First-principles data

Formula; Space group; System; Functional; Result; experiment
Hg4Te3Se; P-43m; -0.8% uniaxial strain along [110]; LDA; "density 8.160 g/cm³; mean distance to the nearest neighbour 2.711 Å; shortest distance from Se to its first shell of neighbours 2.667 Å; longest distance from Se to its first shell of neighbours 2.671 Å; mean transverse strain 0.302 %"; -
WV₆N₇; R3̄; -; r²SCAN; "density 7.859 g/cm³; mean distance to the nearest neighbour 2.013 Å; lattice constant a 7.757 Å; lattice constant c 7.147 Å; mean distance from the W site to its 6 nearest neighbours 2.139 Å"; -
L12 Pt₃Zn; -; +3% uniaxial strain along [001]; PBEsol; "density 18.45 g/cm³; mean distance to the nearest neighbour 2.709 Å; shortest distance from Pt to its first shell of neighbours 2.709 Å; longest distance from Pt to its first shell of neighbours 2.766 Å; mean transverse strain -1.122 %"; -
In₂GaBi₃; P3m1; -; PBE; "density 6.737 g/cm³; mean distance to the nearest neighbour 2.883 Å; lattice constant a 4.755 Å; lattice constant c 23.32 Å; mean distance from the Bi site to its 4 nearest neighbours 2.915 Å"; -
MnAs; P63/mmc; started as P63/mmc; PBEsol; "density 7.274 g/cm³; mean distance to the nearest neighbour 2.461 Å; lattice constant a 3.578 Å; lattice constant c 5.346 Å; shortest distance from Mn to another atom 2.461 Å"; density 6.18 g/cm³, a = 3.71, c = 5.691 Å (NiAs type, 293 K)
mercury(I) fluoride; F4̄3m; -; r2SCAN+D3(BJ); "density 8.518 g/cm³; mean distance to the nearest neighbour 2.405 Å; lattice constant a 5.553 Å; shortest distance from Hg to another atom 2.405 Å"; HgF (I4/mmm): density 8.73 g/cm³ (288 K)
Bi₂CoAlO₆; P4/mmm; -; PBE; "density 9.114 g/cm³; mean distance to the nearest neighbour 2.053 Å; lattice constant a 5.365 Å; lattice constant c 3.797 Å; mean distance from the Co site to its 6 nearest neighbours 1.896 Å"; -
palladium monotelluride; P4₂/m; -; PBEsol; "density 8.219 g/cm³; mean distance to the nearest neighbour 2.597 Å; lattice constant a 7.146 Å; lattice constant c 7.408 Å; mean distance from the Te site to its 4 nearest neighbours 2.607 Å"; PdTe (kotulskite, nickeline type, P63/mmc): density 9.18 g/cm³
Mo₇Co; Cmmm; -; PBEsol; "density 10.24 g/cm³; mean distance to the nearest neighbour 2.656 Å; lattice constant a 6.203 Å; lattice constant b 8.730 Å; lattice constant c 4.374 Å; mean distance from the Mo site to its 8 nearest neighbours 2.679 Å"; -
ordered Ge₀.₁₂₅Si₀.₈₇₅; P4̄3m; -3.6% biaxial strain in the (001) plane; PBE; "density 2.804 g/cm³; mean distance to the nearest neighbour 2.345 Å; shortest distance from Si to its first shell of neighbours 2.340 Å; longest distance from Si to its first shell of neighbours 2.380 Å; strain normal to the (001) plane 2.659 %"; -
CuHg₃; Fm3̄m; -; PBEsol; "density 14.31 g/cm³; mean distance to the nearest neighbour 2.927 Å; lattice constant a 6.759 Å; shortest distance from Hg to another atom 2.927 Å"; -
B2 ErZn; Pm3̄m; -1% uniaxial strain along [110]; PBEsol; "density 9.014 g/cm³; mean distance to the nearest neighbour 3.021 Å; shortest distance from Er to its first shell of neighbours 3.021 Å; longest distance from Er to its first shell of neighbours 3.040 Å; mean transverse strain 0.216 %"; -
InPbSi; P6₃/mmc; -; r²SCAN; "density 7.846 g/cm³; mean distance to the nearest neighbour 3.055 Å; lattice constant a 5.274 Å; lattice constant c 6.151 Å; mean distance from the In site to its 14 nearest neighbours 3.363 Å"; -
TaWS₄; P6̄m2; -; rev-vdW-DF2; "density 7.316 g/cm³; mean distance to the nearest neighbour 2.445 Å; lattice constant a 3.245 Å; lattice constant c 12.27 Å; mean distance from the S site to its 3 nearest neighbours 2.445 Å"; -
Ga₃AsP₂; P3m1; -; PBEsol; "density 4.579 g/cm³; mean distance to the nearest neighbour 2.368 Å; lattice constant a 3.896 Å; lattice constant c 9.548 Å; mean distance from the P site to its 4 nearest neighbours 2.370 Å"; -
gamma′-tetracobalt nitride; -; -; PBE; "density 8.047 g/cm³; mean distance to the nearest neighbour 2.015 Å; lattice constant a 3.721 Å; mean distance from the Co site to its first shell of neighbours 2.375 Å"; a = 3.738 Å
SnMo₃Se₂Te₆; Imm2; -; rVV10; "density 6.947 g/cm³; mean distance to the nearest neighbour 2.763 Å; lattice constant a 3.455 Å; lattice constant b 30.26 Å; lattice constant c 6.082 Å; mean distance from the Sn site to its 6 nearest neighbours 3.044 Å"; -
ordered Ge₀.₈₇₅Sn₀.₁₂₅; P3m1; -; PBEsol; "density 5.369 g/cm³; mean distance to the nearest neighbour 2.483 Å; lattice constant a 4.081 Å; lattice constant c 13.45 Å; mean distance from the Sn site to its 4 nearest neighbours 2.584 Å"; -
FeMg₃S₈; R3̄; -; PBEsol; "density 3.171 g/cm³; mean distance to the nearest neighbour 2.231 Å; lattice constant a 8.275 Å; lattice constant c 10.20 Å; mean distance from the Mg site to its 6 nearest neighbours 2.543 Å"; -
ordered Ga₀.₂Al₀.₈P; R3m; -; PBEsol; "density 2.710 g/cm³; mean distance to the nearest neighbour 2.364 Å; lattice constant a 3.863 Å; lattice constant c 47.29 Å; mean distance from the P site to its 4 nearest neighbours 2.365 Å"; -
W3TeO12; Pmm2; -; PBEsol; "density 6.585 g/cm³; mean distance to the nearest neighbour 1.848 Å; lattice constant a 5.337 Å; lattice constant b 10.67 Å; lattice constant c 3.858 Å; mean distance from the Te site to its 5 nearest neighbours 1.900 Å"; -
6H-cadmium(II) iodide; P3m1; -; PBE+D3(BJ); "density 5.724 g/cm³; mean distance to the nearest neighbour 3.001 Å; lattice constant a 4.245 Å; lattice constant c 20.43 Å; shortest distance from Cd to another atom 3.000 Å"; CdI2 (phase not stated): density 5.64 g/cm³
wurtzite cadmium sulphide; -; -; PBE; "density 4.594 g/cm³; mean distance to the nearest neighbour 2.568 Å; lattice constant a 4.200 Å; lattice constant c 6.836 Å; mean distance from the S site to its 4 nearest neighbours 2.569 Å"; density 4.82 g/cm³ (greenockite, hexagonal), a = 4.136, c = 6.713 Å (hexagonal)
MgGeO₂; Cm; at 2 GPa; rev-vdW-DF2; "density 4.565 g/cm³; mean distance to the nearest neighbour 1.961 Å; mean distance from the Mg site to its 5 nearest neighbours 2.106 Å"; -